First-principles data

Compound; Symmetry; Case; Functional; Remark; m_e* [mₑ]; experiment
LaScTa2O8; P2; -; DFT-PBEsol; -; 2.36; -
novgorodovaite (CaCH2O3Cl); -; (001) biaxial strain, ε = -2%; DFT-PBEsol; doubtful; 2.72; -
Zn3S2Te; P3m1; -; DFT (LDA); doubtful: the gap is so narrow that the bands may be inverted; 0.12; -
Zr3Si3N8; R3; -; DFT-PBEsol; -; 1.04; -
KBiZr2O6; Amm2; -; DFT-PBEsol; -; 1.00; -
GeWO5; Pm; -; DFT-r2SCAN; -; 0.70; -
RbNa3O2; P-3m1; fixed RbAg3O2 cell; DFT-PBE; doubtful: the gap is so narrow that the bands may be inverted; 0.22; -
W2S3Se; -; atomically thin sheet, biaxial strain ε_∥ = +1%; GFN1-xTB (tight binding); -; 0.39; -
ZrSiO4 (zirconium(IV) silicate); C2; -; DFT-PBE; -; 0.68; -
MgZn2O3; Cc; -1.5% uniaxial deformation along [001]; DFT-PBEsol; -; 0.23; -
alpha-beryllium dichloride; -; uniaxially strained by +4.5% along [001], zero transverse strain; DFT (LDA); -; 0.37; -
Al4PAs3; Cm; -2.25% (001) biaxial strain, out-of-plane dimension fixed; GLLB-SC; -; 0.34; -
LaLuAl2O6; Pmma; -3.6% biaxial strain in the (010) plane; PBE+D3(BJ); -; 0.63; -
SnGeO4; P21/c; +0.5% biaxial strain in the (001) plane; DFT-PBE; -; 0.17; -
cubic SrTiO3; Pm-3m; +1.2% uniaxial strain along [110]; DFT-r2SCAN; -; 0.61; SrTiO3 (Pm-3m): electron mass 1.8 mₑ (roughly, a density-of-states mass, at light doping, below 9 K, from the electronic specific heat, on Nb-doped single crystals)
MgZnGa4O8; F-43m; -; DFT (LDA); -; 0.26; -
GeSnSi4N8; P1; +2.4% uniaxial deformation along [100]; DFT-PBEsol; -; 0.33; -
WSSe; P-6m2; -; GFN1-xTB (tight binding); -; 0.58; -
Mo4S3Se3Te2; P3m1; -; rev-vdW-DF2; doubtful: the gap is so narrow that the bands may be inverted; 0.59; -
GaAlB2N4; Cm; -3% biaxial strain in the (100) plane; r²SCAN+D3(BJ); -; 0.61; -
Zr2PtNiSn2; R3m; +3% uniaxial strain along [1-100], other dimensions held; DFT-r2SCAN; doubtful; 0.93; -
Cu2InGaO4; P-3m1; -; PW91; -; 0.45; -
Ba4PbTi5O15; P4/mmm; uniaxially strained by -1.5% along [110], zero transverse strain; DFT-r2SCAN; -; 0.66; -
Ga6Al2NP7; Pm; -; RPBE; -; 0.17; -
Ti3SiO8; C2/m; fixed Sn3SiO8 cell; DFT-PBEsol; doubtful; 1.10; -
GaAl2N3; Cm; (010) biaxial strain, ε = +1.5%; DFT-PBEsol; -; 0.26; -
ZrSnS4; -; sheet, -1% uniaxial strain in its plane, at right angles to a shortest lattice vector; DFT-PBE; -; 0.37; -
Cs2Pb2Cl3Br3; P-4m2; at 4 GPa; DFT-PBEsol; -; 0.27; -
Mo2SSe2Te; P3m1; (0001) biaxial strain, ε = +1%; DFT (LDA); -; 0.66; -
ScTlMo2O8; P-3m1; +1.2% uniaxial strain along [0001]; DFT (LDA); doubtful; 1.29; -
ScZnAlC2; P-4m2; -; RPBE; -; 0.21; -
SrSnTi2O6; P4mm; -; DFT-PBEsol; doubtful; 0.70; -